Ti4ZnInO2 [P-6m2], neutral zinc antisite on the titanium site (Zn_Ti) (site 2 of 2), 32-atom cell
functional: DFT-r2SCAN
density of states N(E) averaged over approximately EF ± 0.4 eV: 0.604 states/eV per atom

Y4MnGe8 [Pmm2], neutral manganese antisite on the germanium site (Mn_Ge) (site 2 of 8), 26-atom cell, from the pure elements
functional: PET-OMat-S (machine-learned potential)
formation enthalpy: 1.28 eV

cesium hexafluorotitanate (110) [Fm-3m], 9.5 Å film
functional: optB88-vdW
electron affinity: 3.55 eV

SrMgAl3 [I-4m2], neutral Mg-on-Al antisite (4-fold site), 45-atom cell
functional: DFT-r2SCAN
mean radial displacement of the defect's first coordination shell (positive outward): 0.075 Å
maximum host-atom displacement Δr_max: 0.075 Å

Ba6IrPtAu2 [R3], mercury atom occupying a gold lattice site (Hg_Au) (site 2 of 2), 25% Hg
functional: TM
density of states N(E) averaged over approximately EF ± 0.4 eV: 0.689 states/eV per atom

NbMo2Al8 (100) [C2/m], 9.1 Å film
functional: HSE12s
work function φ: 3.76 eV

SrTiF6 [R-3m]
functional: HISS
calculated Eg^dir: 7.835 eV
reciprocal of the direction-averaged inverse hole effective mass: 2.655 m0

germanium nitride [I41/amd], cobalt atom occupying a germanium lattice site (Co_Ge) (4-fold site), 1 in 12
functional: DFT-PBEsol
remark: doubtful: the moment doesn't fit the electron count, so bands are partly filled on this k-mesh
total magnetic moment per cell: 1.868 μB
largest atomic spin magnetic moment: 1.432 μB

Ti3In3Al2 [P-62m]
functional: AM05
density of states N(E) averaged over approximately EF ± 0.2 eV: 0.879 states/eV per atom

MnFe2Ni2 (0001) [R-3m], 12.0 Å film
functional: BEEF-vdW
work function φ: 4.77 eV

In8Al, film, in (100) orientation,, about 10 Å thick, with Ga for the outermost In
functional: DFT-PBEsol
density of states N(E) averaged over approximately EF ± 0.2 eV: 0.465 states/eV per atom

YSc4Pd5 (101) [P4/mmm], 6.5 Å film
functional: DFT-HSE06
work function φ: 3.69 eV

Cs2CuMnI5Cl [Fmm2]
functional: TM
remark: doubtful: it includes the strain energy of another functional's geometry
E_f: -1.09 eV per atom

Sc2Cu2Sn [P4/mbm]
functional: DFT-PBEsol
remark: without LO-TO splitting
top zone-centre optical mode: 255 1/cm

La2CoCuO6 [R-3], neutral oxygen self-interstitial (O_i), 40-atom cell
functional: DFT-r2SCAN
remark: doubtful: the cells may be in different spin or electronic states, so their differences needn't come from the stated change
density of states N(E) averaged over approximately EF ± 0.4 eV: 0.194 states/eV per atom
spin polarisation near the Fermi level: 5.30 %
total magnetic moment per cell: 4 μB
largest atomic spin magnetic moment: 2.636 μB

In2Cu2Hf2Se5S [Pm]
functional: DFT-r2SCAN
E_f: -0.96 eV per atom

diiron silicide [P4/mmm]
functional: SevenNet-0 (machine-learned potential)
E_f: -0.38 eV per atom
measured: Fe2Si (phase not stated): formation enthalpy -77.9 kJ/mol

HfRhPtAl [I-4m2], gallium atom occupying an aluminum lattice site (Ga_Al), 1 in 8
functional: DFT-r2SCAN
density of states N(E) averaged over approximately EF ± 0.4 eV: 0.288 states/eV per atom

LaPdGeN [P4/nmm]
functional: DFT-r2SCAN
density of states N(E) averaged over approximately EF ± 0.2 eV: 0.395 states/eV per atom

barium hexafluoroplumbate [R-3]
functional: PET-MAD-S 1.6 (machine-learned potential)
K0: 42 GPa

CdHgS2, film, in (100) orientation,, about 10 Å thick ({110} on the underlying cubic axes), with Te for the outermost S
functional: TASK
calculated Eg^dir: 1.319 eV

Pb4S3Se [Fmm2], neutral sulfur antisite on the lead site (S_Pb) (next to 5 S and 1 Se), 32-atom cell
functional: DFT-r2SCAN
remark: doubtful: the moment doesn't fit the electron count, so bands are partly filled on this k-mesh
total magnetic moment per cell: 1.871 μB
largest atomic spin magnetic moment: 0.544 μB

Pb4Sn3S4Se3 [Cm], neutral vacant sulfur site (Va_S) (site 4 of 4), 42-atom cell
functional: DFT (LDA)
remark: doubtful: the cells may differ in a second way, such as a distortion that only some of them made, so their differences needn't come from the stated change
calculated energy gap between occupied and unoccupied states: 0.000 eV

PbSe2 [I4/mcm], (100) surface, 9.6 Å film
functional: WC
remark: doubtful: it includes the strain energy of another functional's geometry
surface energy γ: 0.40 J/m2

MgBeZn2O4 [I-42m], (100) surface, 8.8 Å film
functional: DFT-HSE06
calculated VBM–CBM gap: 2.06 eV

NbW3Se8 [Imm2], iron atom occupying a tungsten lattice site (Fe_W) (site 1 of 2), 1 in 6
functional: r²SCAN+rVV10
density of states N(E) averaged over approximately EF ± 0.4 eV: 0.100 states/eV per atom

rhombohedral barium bismuthate
functional: DFT-PBEsol
atomic volume: 16.4 Å³ per atom
measured: volume 16.58 Å³/atom (diffraction)

Ti2AlC MAX phase, magnesium atom occupying a titanium lattice site (Mg_Ti), 1 in 16
functional: r²SCAN+SOC
density of states N(E) averaged over approximately EF ± 0.4 eV: 0.401 states/eV per atom

CsScMnBr6 [P312], (11-20) surface, 10.2 Å film
functional: r²SCAN+rVV10
total magnetic moment per atom: 0.56 μB/atom

Rh2NiInB [P2/m], selenium atom occupying a boron lattice site (Se_B), 1 in 6
functional: HSEsol
density of states N(E) averaged over approximately EF ± 0.4 eV: 0.294 states/eV per atom

MgHgO2 (001) [C2/c], 10.7 Å film
functional: DFT (LDA)
IP: 6.12 eV

YFe4Ni8 [C2/m], neutral Fe-on-Ni antisite (14-fold site), 26-atom cell
functional: N12
density of states N(E) averaged over approximately EF ± 0.4 eV: 1.104 states/eV per atom
spin polarisation near the Fermi level: -51.15 %
total magnetic moment per cell: 28.49 μB
largest atomic spin magnetic moment: 2.605 μB